DFT results

With r2SCAN, we obtain for W6B3C [Amm2] a density of 16.67 g/cc, a ⟨d_NN⟩ of 2.287 Å, a unit-cell edge length a of 3.095 Å, a unit-cell edge length b of 8.431 Å, a c-axis length of 8.760 Å and a mean first-shell distance at the W site of 2.497 Å.

With HSE06, we obtain for Ti3SnO8 [Immm] a density of 5.032 g/cc, a ⟨d_NN⟩ of 1.953 Å, a unit-cell edge length a of 6.013 Å, a unit-cell edge length b of 6.542 Å, a c-axis length of 6.548 Å and a mean separation ⟨d⟩ between tin and its 6 closest neighbors of 2.042 Å.

With r2SCAN, we obtain for In3AlN2P2 [Amm2] a density of 5.107 g/cc, a ⟨d_NN⟩ of 2.193 Å, a unit-cell edge length a of 3.699 Å, a unit-cell edge length b of 7.654 Å, a c-axis length of 10.60 Å and a mean separation ⟨d⟩ between indium and its 4 closest neighbors of 2.351 Å.

Calculations on ordered GaP0.5As0.5 [Pmc2_1] with r2SCAN yield a density of 4.747 g/cc, a ⟨d_NN⟩ of 2.383 Å, a unit-cell edge length a of 3.915 Å, a unit-cell edge length b of 6.785 Å, a c-axis length of 6.460 Å and a mean separation ⟨d⟩ between phosphorus and its 4 closest neighbors of 2.371 Å.

Calculations on ordered SrMg1.5Cd0.5InSn [C2] with PBEsol yield a density of 5.079 g/cc, a ⟨d_NN⟩ of 2.983 Å, a unit-cell edge length a of 6.573 Å, a unit-cell edge length b of 12.54 Å, a c-axis length of 6.566 Å and a lattice angle β of the conventional cell of 90.03 degrees.

Calculations on ZnAuAl2Ba [I4mm] with r2SCAN yield a density of 6.657 g/cc, a ⟨d_NN⟩ of 2.787 Å, a unit-cell edge length a of 4.413 Å, a c-axis length of 11.62 Å and a mean bond length between the Al site and its 8 nearest neighbours of 2.878 Å.

With PBEsol, we obtain for BaLa [P-3m1] a density of 5.246 g/cc, a ⟨d_NN⟩ of 3.765 Å, a unit-cell edge length a of 3.962 Å, a c-axis length of 12.87 Å and a mean bond length between the La site and its 12 nearest neighbours of 3.863 Å.

With r2SCAN, we obtain for Al2B3N4Sb [Imm2] a density of 4.084 g/cc, a ⟨d_NN⟩ of 1.760 Å, a unit-cell edge length a of 2.808 Å, a unit-cell edge length b of 2.858 Å, a c-axis length of 26.77 Å and a mean bond length between the Sb site and its 4 nearest neighbours of 2.587 Å.

Calculations on ordered CdS0.4Se0.4Te0.2 [Imm2] with r2SCAN yield a density of 5.298 g/cc, a ⟨d_NN⟩ of 2.619 Å, a unit-cell edge length a of 4.340 Å, a unit-cell edge length b of 4.340 Å, a c-axis length of 30.35 Å and a mean bond length between the Cd site and its 4 nearest neighbours of 2.650 Å.

With r2SCAN, we obtain for TaRh2Cu [P4/mmm] a density of 13.35 g/cc, a ⟨d_NN⟩ of 2.660 Å, a unit-cell edge length a of 3.989 Å, a c-axis length of 3.520 Å and a mean bond length between the Cu site and its 12 nearest neighbours of 2.714 Å.

Calculations on PdCs2Se2 [Immm] with HSE06 yield a density of 5.371 g/cc, a ⟨d_NN⟩ of 2.974 Å, a unit-cell edge length a of 3.858 Å, a unit-cell edge length b of 7.907 Å, a c-axis length of 10.75 Å and a mean bond length between the Se site and its 2 nearest neighbours of 2.506 Å.

With r2SCAN+D3(BJ), we obtain for LaCa2P2 [R-3m] a density of 2.913 g/cc, a ⟨d_NN⟩ of 2.866 Å, a unit-cell edge length a of 4.234 Å, a c-axis length of 30.95 Å and a mean bond length between the P site and its 6 nearest neighbours of 2.923 Å.

With PBEsol, we obtain for ordered Na0.5Li0.5BeSb [P-3m1] a density of 4.157 g/cc, a ⟨d_NN⟩ of 2.628 Å, a unit-cell edge length a of 4.129 Å, a c-axis length of 7.887 Å and a mean bond length between the Sb site and its 3 nearest neighbours of 2.477 Å.

With r2SCAN, we obtain for ordered LaIn0.75Ga0.25 [R-3m] a density of 6.727 g/cc, a ⟨d_NN⟩ of 3.319 Å, a unit-cell edge length a of 5.534 Å, a c-axis length of 27.08 Å and a mean bond length between the In site and its 8 nearest neighbours of 3.412 Å.

Measurements on Os2LaSi2 (I4/mmm) find a = 4.199 Å. With PBEsol, we obtain for Os2LaSi2 [I4/mmm] a density of 10.94 g/cc, a ⟨d_NN⟩ of 2.563 Å, a unit-cell edge length a of 4.188 Å, a c-axis length of 9.966 Å and a mean bond length between the La site and its 16 nearest neighbours of 3.252 Å.

With HSE06, we obtain for Cu2SrS2 [P-3m1] a density of 4.899 g/cc, a ⟨d_NN⟩ of 2.510 Å, a unit-cell edge length a of 4.018 Å, a c-axis length of 6.759 Å and a mean bond length between the Sr site and its 6 nearest neighbours of 2.947 Å.